DFT (r2SCAN) gives the point defect Ir_Pt (next to 6 Pd and 6 Pt) in YPt2Pd3 [C2/m] (1/12 substitution) a DOS within ~0.4 eV of EF of 0.760 states/eV per atom. r²SCAN+D3(BJ) gives NbVO5 [Pnma] a formation energy of -2.7 eV atom⁻¹. hybrid DFT (HSE06) predicts that the (11-20) surface of Ca2SnTe3 [P-3m1] (13.4 Å film) has an ionisation energy of 4.6 eV. DFT (r2SCAN) predicts that the neutral point defect Ni_Au in Ni7Au2 [P-31m] (supercell of 27 atoms) has a DOS within ~0.4 eV of EF of 1.167 states/eV per atom, a spin polarisation of the electronic states near the Fermi level of -72.11 %, a total spin moment ms of the cell of 16.94 μ_B and a highest spin moment of any atom of 0.862 μ_B. DFT (LDA) gives In substituting for Zr in WZrSe3Te [P-3m1] (16.7% In) a DOS within ~0.4 eV of EF of 0.275 states/eV per atom. DFT (PBEsol) predicts that the (001) surface of MnPd10 [C2/m] (11.8-Å-thick slab) has a DOS within ~0.2 eV of EF of 1.696 states/eV per atom, a spin polarisation of the electronic states near the Fermi level of 8.60 % and a highest spin moment of any atom of 3.810 μ_B. DFT (r2SCAN) predicts that Ag3BiS2Se2 [P1] has a cell volume per atom of 27 A^3/atom. DFT (PBEsol) gives the (001) surface of FeRh4 [I4/mmm] (9.2-Å-thick slab) (remark: not the ground state) a net magnetic moment μ of 0.5 μB/atom. DFT (r2SCAN) predicts that Y2Au2Si3 [P21/m] has a unit-cell edge length a of 4.281 Å, a length of lattice vector b of 6.892 Å and a unit-cell parameter c of 9.283 Å. hybrid DFT (HSE06) gives V2Sn [I4/mmm] a computed Eg of 0.0 eV. DFT (LDA) predicts that the (001) surface of Ba2VO4 [I4/mmm] (6.6 Å film) has a net magnetic moment μ of 0.1 μB/atom. r²SCAN+SOC gives the (001) surface of Ta10Nb [C2/m] (21.3-Å-thick slab) (remark: doubtful: it includes the strain energy of another functional's geometry) a specific surface energy of 2.9 J m-2. DFT (LDA) gives the (001) surface of AgBS2 [C2/c] (11.6-Å-thick slab) an ionisation energy of 6.0 eV. hybrid DFT (HSE06) gives the (11-20) surface of BaAu2Sn [R-3m] (11.9-Å-thick slab) (remark: doubtful: it includes the strain energy of another functional's geometry) a specific surface energy of 0.6 J m-2. DFT (r2SCAN) gives the (110) surface of Co5Pd [P4/mmm] (7.2 Å film) a work function Φ of 4.5 eV. HSE03 predicts that Pd substituting for Pt (10-fold site) in Fe2P-type Pt2Ge [P-62m] (8.33% Pd) (remark: doubtful) has a DOS within ~0.4 eV of EF of 0.222 states/eV per atom. DFT (PBEsol) gives MgLa2IrO6 [P21/c] a cell volume per atom of 12 A^3/atom. r²SCAN+D3(BJ) predicts that Cs2PbBr4 [C2/m] (remark: doubtful: it includes the strain energy of another functional's geometry) has a formation energy of -1.8 eV atom⁻¹. DFT (r2SCAN) gives the neutral point defect V_Ge (next to 2 Ge, 1 Mo and 5 Pt) in MoPt2SiGe2 [Pmc21] (supercell of 24 atoms) an average outward displacement of the defect's nearest neighbors of -0.051 Å and a largest atomic shift in the host crystal of 0.111 Å. DFT (PBEsol) gives the (100) surface of Ga4AlSb5 [I-4] (14.5-Å-thick slab) a specific surface energy of 0.7 J m-2. DFT (PBEsol) gives wolframite-type FeVO4 [P2/c] (remark: not the ground state) a bulk modulus B of 179 GPa. In the lab, it shows a bulk modulus of 174 GPa (high-pressure powder XRD). DFT (r2SCAN) predicts that the neutral point defect Bi_Mn in RaMn2Bi2 [I4/mmm] (25-atom host supercell, chemical potentials taken from the elemental phases) (remark: doubtful: it includes the strain energy of another functional's geometry) has a defect formation energy of 2.3 eV. DFT (r2SCAN) predicts that V3Cu [Pm-3n] has a DOS within ~0.4 eV of EF of 1.153 states/eV per atom, a spin polarisation of the electronic states near the Fermi level of 16.39 % and a highest spin moment of any atom of 0.380 μ_B. rMS-RPBEl gives the (001) surface of Rh2WO6 [P42/mnm] (4.5 Å film) (remark: doubtful: the gap is so narrow that the bands may be crossed or inverted) a computed minimum vertical band gap of 0.153 eV.